{"compound": "CsNaS", "space_group": "P-6m2", "method": "vdW-DF3-opt1", "remark": "without LO-TO splitting", "highest phonon wavenumber at q = 0 (without LO–TO splitting) [1/cm]": 254}
{"compound": "O₂Sn", "space_group": "P1", "measured": "O2Sn (rutile, P42/mnm): highest zone-centre phonon = 779.2 cm⁻¹ (powder, Raman)", "method": "DFT (r2SCAN)", "remark": "without LO-TO splitting", "highest phonon wavenumber at q = 0 (without LO–TO splitting) [1/cm]": 886}
{"compound": "N₆Zn", "space_group": "C2", "system": "uniaxial [100] strain of +2%", "method": "DFT-PBEsol", "remark": "without LO-TO splitting", "highest phonon wavenumber at q = 0 (without LO–TO splitting) [1/cm]": 2219}
{"compound": "Heusler Co₂GaMn", "system": "uniaxial [111] strain of +1.5%", "measured": "Co2GaMn (Fm-3m): highest zone-centre phonon = 260 cm⁻¹ (film, room-temperature infrared reflectance and transmittance)", "method": "DFT-PBEsol", "remark": "without LO-TO splitting", "highest phonon wavenumber at q = 0 (without LO–TO splitting) [1/cm]": 271}
{"compound": "Ag₂BeS₄Ti", "space_group": "I4̄2m", "system": "-3% strain along [100], no Poisson relaxation", "method": "DFT-PBEsol", "remark": "without LO-TO splitting", "highest phonon wavenumber at q = 0 (without LO–TO splitting) [1/cm]": 508}
{"compound": "Ag₂BeSe₄Ti", "space_group": "I4̄", "method": "DFT-PBEsol", "remark": "without LO-TO splitting", "highest phonon wavenumber at q = 0 (without LO–TO splitting) [1/cm]": 458}
{"compound": "hexagonal Si₂V", "method": "DFT-PBEsol", "remark": "without LO-TO splitting", "highest phonon wavenumber at q = 0 (without LO–TO splitting) [1/cm]": 427}
{"compound": "Ga₂La₃", "space_group": "I4/mmm", "system": "+3% biaxial strain parallel to (001)", "method": "DFT (r2SCAN)", "remark": "without LO-TO splitting", "highest phonon wavenumber at q = 0 (without LO–TO splitting) [1/cm]": 115}